Simulation summary

* GeTe2O6 (space group No. 14): r2SCAN heat of formation -1.32 eV atom⁻¹
* intermetallic ScMgNb(0 0 1) surface (space group No. 129): r2SCAN work function 3.37 eV
* NdFe4B4 (space group P42/n): r2SCAN (remark: 4f moments left out) maximum magnetic moment on an individual atom 1.82 Bohr magnetons, magnetic polarization J 0.00 T, magnitude of the spin polarisation of the Fermi-level density of states 0.00 %, energy by which FM order is favored over the best competing order -112 meV per magnetic atom; vs experimental value: NdFe4B4 (phase not stated): saturation moment per atom 0.189 μB (4.2 K, magnetisation in 1.8 T)
* intermetallic Ta2Be(1 1 1) surface (space group No. 140): r2SCAN surface energy σ 3.10 J m-2
* α-quartz BeF2 (space group P3121): r2SCAN heat of formation -3.50 eV atom⁻¹; vs experimental value: formation enthalpy -1027 kJ/mol, or -3.547 eV/atom (298 K, Kubaschewski thermochemical tables)
* vanadium ruthenium silicide (V3Ru4Si) (space group No. 166), (11-20) surface plane: r2SCAN work function 4.64 eV
* intermetallic CrAl3 (space group No. 139), compare: mixture: LDA against the same mixture relaxed again formation energy with respect to competing phases (LDA) -71 meV per atom
* magnesium nickel hydride (Mg2Ni2H5) (space group No. 123): r2SCAN density ρ 4.02 g/cc, decomposition energy (negative if stable) 38 meV per atom, cohesive energy of the solid 2.92 eV atom⁻¹, N(E_F) 0.13 per eV per atom
* Cs3OCl (space group P63/mmc): HSE06 theoretical minimum direct energy gap 3.08 eV
* CoOF (space group Pmn21): r2SCAN+U net magnetization 0.00 μB per atom
* yttrium iridium oxide (Y3IrO6) (space group No. 148), (0001) surface plane: r2SCAN surface energy σ 1.28 J m-2
* scandium titanium nitride (ScTi4N5) (space group No. 12): r2SCAN shear modulus 192 GPa, modulus of elasticity in tension 467 GPa
* Ti3Se (space group I-4): r2SCAN bulk modulus B 136 GPa
* Mg5Li3GeSb3(0001) surface (space group No. 160): r2SCAN surface energy σ 0.48 J m-2
* Nb2Se2S (space group No. 11): r2SCAN bulk modulus B 67 GPa
* Ti2NbC (space group C2/m): r2SCAN volume per atom 14.3 Å^3/atom
* intermetallic Lu6Ni2Ga (space group No. 71): r2SCAN bulk modulus B 70 GPa
* indium titanium oxide (In2Ti2O7) (space group No. 12): AFQMC on cohesion (against r2SCAN) AFQMC correction to the cohesive energy -0.08 eV atom⁻¹
* perovskite InLaO3: HSE06 theoretical energy gap 4.31 eV
* Zn2SeS(1 1 0) surface (space group No. 115): r2SCAN surface energy σ 0.66 J m-2
* bismuth scandium selenide (BiScSe3) (space group No. 62): HSE06 theoretical energy gap 1.65 eV
* chalcopyrite GaCuSe2: HSE06 theoretical energy gap 1.41 eV; vs experimental value: band gap 1.7 eV (experimental value quoted from Samanta)
* Sb2S (space group No. 12): vdW-DF-cx net magnetization 0.00 μB per atom
* barium neodymium copper oxide (Ba4Nd2Cu6O13) (space group No. 69): r2SCAN shear modulus 51 GPa, modulus of elasticity in tension 132 GPa
* alpha-CsSb: r2SCAN volume per atom 48.3 Å^3/atom; vs experimental value: volume 46.16 Å³/atom (diffraction)
* beta-Si3N4: r2SCAN heat of formation -1.28 eV atom⁻¹; vs experimental value: formation enthalpy -828 kJ/mol (powder, 298.15 K, fluorine combustion calorimetry)
* LiCaAs (space group Pnma): r2SCAN+rVV10 volume per atom 20.2 Å^3/atom
* As2TeSe2 (space group No. 14): r2SCAN density ρ 4.88 g/cc, decomposition energy (negative if stable) -3 meV per atom, cohesive energy of the solid 2.71 eV atom⁻¹
* niobium manganese phosphide (NbMnP) (space group No. 62): r2SCAN heat of formation -0.86 eV atom⁻¹
* AlTa2C MAX phase (space group No. 194): isotropic Eliashberg theory in r2SCAN isotropic Eliashberg T_c (r2SCAN) 0.0 K
* intermetallic CaMn4Al8 (space group No. 139): r2SCAN heat of formation -0.29 eV atom⁻¹
* Sb2Te3(1 0 0) surface (space group No. 62): r2SCAN+rVV10 surface energy σ 0.20 J m-2